Simulation summary

formula; space group; case; theory; remark; result; lab value
MoWS2Te2; P-6m2, No. 187; -0.8% biaxial strain in the (10-10) plane; rev-vdW-DF2; -; "c-axis lattice parameter 13.15 Å; calculated density 7.812 g/cm3; ⟨dNN⟩ 2.580 Å; d_min(Mo–first shell) 2.451 Å; longest Mo bond length in the first coordination shell 2.460 Å; strain perpendicular to the (10-10) plane 0.420 %"; -
CoKF3; P4/mmm, No. 123; -; r²SCAN; doubtful; c-axis lattice parameter 4.061 Å; -
SiGe; R-3m, No. 166; +2% uniaxial strain along [11-20]; PBEsol; -; "c-axis lattice parameter 19.20 Å; calculated density 3.854 g/cm3; ⟨dNN⟩ 2.398 Å; d_min(Ge–first shell) 2.409 Å; longest Ge bond length in the first coordination shell 2.443 Å; average lateral strain -0.424 %"; -
Fe2BiLaO6; R3, No. 146; -3% biaxial strain in the (11-20) plane; PBE; -; "c-axis lattice parameter 13.38 Å; calculated density 7.615 g/cm3; ⟨dNN⟩ 2.033 Å; d_min(O–first shell) 1.923 Å; longest O bond length in the first coordination shell 2.122 Å; strain perpendicular to the (11-20) plane 2.488 %"; -
AlGaB3N5; R3m, No. 160; -0.75% biaxial strain in the (11-20) plane; PBEsol; -; "c-axis lattice parameter 34.31 Å; calculated density 4.271 g/cm3; ⟨dNN⟩ 1.615 Å; d_min(Ga–first shell) 1.823 Å; longest Ga bond length in the first coordination shell 1.880 Å; strain perpendicular to the (11-20) plane 0.421 %"; -
CdZn2In2O6; R3m; +1.6% biaxial strain in the (11-20) plane; PBEsol; -; "c-axis lattice parameter 43.76 Å; calculated density 6.280 g/cm3; ⟨dNN⟩ 2.051 Å; d_min(In–first shell) 1.993 Å; longest In bond length in the first coordination shell 2.285 Å; strain perpendicular to the (11-20) plane -1.726 %"; -
In2Zn3; R-3m, No. 166; -; PBE; doubtful; c-axis lattice parameter 20.57 Å; -
Zr3Hf4C3N4; I4mm, No. 107; +2% uniaxial strain along [100]; PBE; -; "c-axis lattice parameter 32.23 Å; calculated density 10.32 g/cm3; ⟨dNN⟩ 2.286 Å; d_min(C–first shell) 2.259 Å; longest C bond length in the first coordination shell 2.323 Å; average lateral strain -0.427 %"; -
V6Na3N11; P4bm, No. 100; -1% uniaxial strain along [100]; r²SCAN; -; "c-axis lattice parameter 5.108 Å; calculated density 3.171 g/cm3; ⟨dNN⟩ 1.903 Å; d_min(N–first shell) 1.756 Å; longest N bond length in the first coordination shell 1.864 Å; average lateral strain 0.324 %"; -
InAuSTe; R3m, No. 160; -; PBE; doubtful; c-axis lattice parameter 21.69 Å; -
ZnCdO2; P-4m2, No. 115; -0.5% biaxial strain in the (100) plane; PBE; -; "c-axis lattice parameter 4.943 Å; calculated density 6.009 g/cm3; ⟨dNN⟩ 2.065 Å; d_min(Cd–first shell) 2.217 Å; longest Cd bond length in the first coordination shell 2.218 Å; strain perpendicular to the (100) plane 0.531 %"; -
Ca3AsPO8; R3m; +3% uniaxial strain along [11-20]; PBEsol; -; "c-axis lattice parameter 18.59 Å; calculated density 3.722 g/cm3; ⟨dNN⟩ 1.774 Å; d_min(O–first shell) 1.540 Å; longest O bond length in the first coordination shell 1.710 Å; average lateral strain -0.725 %"; -
Ti2SnBa3O9; P4/mmm, No. 123; +1% biaxial strain in the (100) plane; PBE; -; "c-axis lattice parameter 12.31 Å; calculated density 6.229 g/cm3; ⟨dNN⟩ 2.185 Å; d_min(Sn–first shell) 2.025 Å; longest Sn bond length in the first coordination shell 2.159 Å; strain perpendicular to the (100) plane -0.677 %"; -
Li2CuTeS3I; Cm; -; PBE; doubtful; c-axis lattice parameter 5.802 Å; -
matlockite-type BaFI; -; -; r²SCAN; doubtful; c-axis lattice parameter 8.038 Å; c = 7.977 Å (PbFCl type)
beta-Si3N4; -; -0.5% biaxial strain in the (10-10) plane; PBEsol; -; "c-axis lattice parameter 2.904 Å; calculated density 3.171 g/cm3; ⟨dNN⟩ 1.738 Å; d_min(Si–first shell) 1.736 Å; longest Si bond length in the first coordination shell 1.746 Å; strain perpendicular to the (10-10) plane 0.381 %"; unstrained Si3N4 (β, P63/m): a = 7.607, c = 2.911 Å, density = 3.1 g/cm³ (ceramic, hot-pressed)
NbZrBa2O6; P4/mmm, No. 123; -0.8% biaxial strain in the (100) plane; PBEsol; -; "c-axis lattice parameter 8.200 Å; calculated density 6.625 g/cm3; ⟨dNN⟩ 2.206 Å; d_min(Zr–first shell) 2.046 Å; longest Zr bond length in the first coordination shell 2.098 Å; strain perpendicular to the (100) plane 0.473 %"; -
GeSiO4; I-4, No. 82; -2% uniaxial strain along [100]; PBE; -; "c-axis lattice parameter 7.575 Å; calculated density 2.913 g/cm3; ⟨dNN⟩ 1.656 Å; d_min(Ge–first shell) 1.755 Å; longest Ge bond length in the first coordination shell 1.756 Å; average lateral strain 0.100 %"; -
Sc2YN3; P-3m1, No. 164; -2% biaxial strain in the (10-10) plane; PBEsol; -; "c-axis lattice parameter 7.815 Å; calculated density 5.159 g/cm3; ⟨dNN⟩ 2.252 Å; d_min(Y–first shell) 2.337 Å; longest Y bond length in the first coordination shell 2.357 Å; strain perpendicular to the (10-10) plane 1.060 %"; -
Na2MnNiO4; I-4m2; -0.8% biaxial strain in the (100) plane; PBEsol; -; "c-axis lattice parameter 8.453 Å; calculated density 4.794 g/cm3; ⟨dNN⟩ 1.926 Å; d_min(Ni–first shell) 1.861 Å; longest Ni bond length in the first coordination shell 1.867 Å; strain perpendicular to the (100) plane 0.513 %"; -
CdZnSeTe; R3m; -2.4% biaxial strain in the (10-10) plane; LDA; -; "c-axis lattice parameter 20.54 Å; calculated density 6.046 g/cm3; ⟨dNN⟩ 2.525 Å; d_min(Zn–first shell) 2.492 Å; longest Zn bond length in the first coordination shell 2.560 Å; strain perpendicular to the (10-10) plane 2.578 %"; -
Ti2ZrN3; I4/mmm, No. 139; -1.5% uniaxial strain along [100]; PBEsol; -; "c-axis lattice parameter 13.03 Å; calculated density 6.220 g/cm3; ⟨dNN⟩ 2.084 Å; d_min(Zr–first shell) 2.166 Å; longest Zr bond length in the first coordination shell 2.215 Å; average lateral strain 0.381 %"; -
rhombohedral CsGeBr3; R3m; -1% biaxial strain in the (0001) plane; PBE; doubtful; "c-axis lattice parameter 10.51 Å; strain perpendicular to the (0001) plane 1.187 %"; unstrained CsGeBr3 (R3m): a = 7.899, c = 9.998 Å (powder X-ray diffraction)
SrAuAs; P63/mmc; -1.5% biaxial strain in the (10-10) plane; PBE; -; "c-axis lattice parameter 8.477 Å; calculated density 7.992 g/cm3; ⟨dNN⟩ 2.847 Å; d_min(Sr–first shell) 3.340 Å; longest Sr bond length in the first coordination shell 3.395 Å; strain perpendicular to the (10-10) plane 0.921 %"; -